DFT results

Experimentally, As1 Ga1 (F-43m) has a volume of 22.59 Å³/atom (diffraction). Within DFT-LDA, As1 Ga1 is found to have an average volume per atom of 22.3 Å3/atom.
Al2 As1 P1 (P4̄m2) was studied in DFT (PBEsol), where its ΔE_mix vs. F4̄3m AlP and F4̄3m AlAs equals 6.752 meV/atom.